MnCu₁₀BaSb₄S₁₃ (Fmm2, #42) / DFT-r2SCAN (remark: the magnetic order is undecided) / largest atomic moment 4.06 μB / magnetisation 0.10 T / lead of parallel spins over the best other order 0.0 meV per magnetic atom
NpLa₂O₆ (Fddd, #70) / DFT-r2SCAN / largest atomic moment 1.00 μB / magnetisation 0.00 T / lead of parallel spins over the best other order -3 meV per magnetic atom
FeRh2Zn (Fm-3m) / DFT-r2SCAN / largest atomic moment 3.38 μB / magnetisation 0.97 T / size of the spin polarisation at Fermi level 18 % / lead of parallel spins over the best other order 203 meV per magnetic atom
FeMnSi (P3m1, #156) / DFT-r2SCAN (remark: the magnetic order is undecided) / largest atomic moment 2.65 μB / magnetisation 0.37 T / size of the spin polarisation at Fermi level 99 %
NiBaP₂O₇ (P2₁/c, #14) / r2SCAN+U (remark: the magnetic order is undecided) / largest atomic moment 1.72 μB / magnetisation 0.00 T / lead of parallel spins over the best other order -1 meV per magnetic atom
CoMo₂As₃ (P2₁/m, #11) / DFT-r2SCAN / largest atomic moment 1.41 μB / magnetisation 0.00 T / size of the spin polarisation at Fermi level 0.00 % / lead of parallel spins over the best other order -25 meV per magnetic atom
Mn2TaWN4 (Pmmn) / DFT-r2SCAN / largest atomic moment 3.82 μB / magnetisation 0.00 T / size of the spin polarisation at Fermi level 0.00 % / lead of parallel spins over the best other order -74 meV per magnetic atom
BaO₆ (P4₁2₁2, #92) / DFT-r2SCAN / largest atomic moment 0.31 μB / magnetisation 0.00 T / lead of parallel spins over the best other order -1 meV per magnetic atom
IrCaO₃ (P2₁/c, #14) / DFT-r2SCAN / largest atomic moment 0.23 μB / magnetisation 0.00 T / size of the spin polarisation at Fermi level 0.00 % / lead of parallel spins over the best other order -5 meV per magnetic atom [experimental value: IrCaO3 (Cmcm): saturation moment per atom 0.008 μB (polycrystal, 5 K, SQUID magnetometry)]
WNiP6 (C2/m) / DFT-r2SCAN / largest atomic moment 0.60 μB / magnetisation 0.00 T / size of the spin polarisation at Fermi level 0.00 % / lead of parallel spins over the best other order -17 meV per magnetic atom
NiCu₁₂Ca₃O₁₆ (Fmm2, #42) / DFT-r2SCAN / largest atomic moment 0.54 μB / magnetisation 0.00 T
V₇La₂₄BO₄₈ (Pm, #6) / r2SCAN+U (remark: the magnetic order is undecided) / largest atomic moment 1.43 μB / magnetisation 0.13 T / lead of parallel spins over the best other order 0.0 meV per magnetic atom
TiGaTe₂ (P6₃/mmc, #194) / DFT-r2SCAN (remark: the magnetic order is undecided) / largest atomic moment 0.97 μB / magnetisation 0.12 T / size of the spin polarisation at Fermi level 91 % / lead of parallel spins over the best other order 5 meV per magnetic atom
NaCs₂ (P6₃/mmc, #194) / r2SCAN+rVV10 / largest atomic moment 0.12 μB / magnetisation 0.00 T / size of the spin polarisation at Fermi level 38 % / lead of parallel spins over the best other order 54.2 meV per magnetic atom
Ta₃Ni₅O₁₂ (R3c, #161) / DFT-r2SCAN (remark: the magnetic order is undecided) / largest atomic moment 1.60 μB / magnetisation 0.49 T / size of the spin polarisation at Fermi level 100 % / lead of parallel spins over the best other order 1 meV per magnetic atom
FeNi₈O₉ (I4/mmm, #139) / r2SCAN+U / largest atomic moment 3.42 μB / magnetisation 0.00 T / lead of parallel spins over the best other order -102 meV per magnetic atom
Ti₈In₃O₁₇ (C2/m, #12) / DFT-r2SCAN (remark: the magnetic order is undecided) / largest atomic moment 0.05 μB / magnetisation 0.03 T / size of the spin polarisation at Fermi level 63 %
Pa₂C (P3̄m1, #164) / DFT-r2SCAN (remark: the magnetic order is undecided) / largest atomic moment 0.26 μB / magnetisation 0.22 T / size of the spin polarisation at Fermi level 26 % / lead of parallel spins over the best other order 3 meV per magnetic atom
AlCuCo₂ (I4/mmm, #139) / DFT-r2SCAN (remark: the magnetic order is undecided) / largest atomic moment 1.52 μB / magnetisation 0.71 T / size of the spin polarisation at Fermi level 20 %
Ga₃Rh₁₆Fe₁₂ (Fm3̄m, #225) / DFT-r2SCAN / largest atomic moment 3.44 μB / magnetisation 1.48 T / size of the spin polarisation at Fermi level 58 % / lead of parallel spins over the best other order 57 meV per magnetic atom
TaRu₂O₆ (P4₂/mnm, #136) / DFT-r2SCAN / largest atomic moment 0.85 μB / magnetisation 0.00 T / size of the spin polarisation at Fermi level 0.00 % / lead of parallel spins over the best other order -61 meV per magnetic atom
Mn₁₅CuSe₁₅I (Cm, #8) / DFT-HSE06 / largest atomic moment 4.39 μB / magnetisation 0.00 T / lead of parallel spins over the best other order -86 meV per magnetic atom
Ni₂Fe₅Nb₄Si (C2/m, #12) / DFT-r2SCAN / largest atomic moment 2.44 μB / magnetisation 0.00 T / size of the spin polarisation at Fermi level 0.00 % / lead of parallel spins over the best other order -58 meV per magnetic atom
Cs2V3Sn2Sb3 (R-3m) / r2SCAN+rVV10 / largest atomic moment 1.11 μB / magnetisation 0.01 T / size of the spin polarisation at Fermi level 20 % / lead of parallel spins over the best other order -25 meV per magnetic atom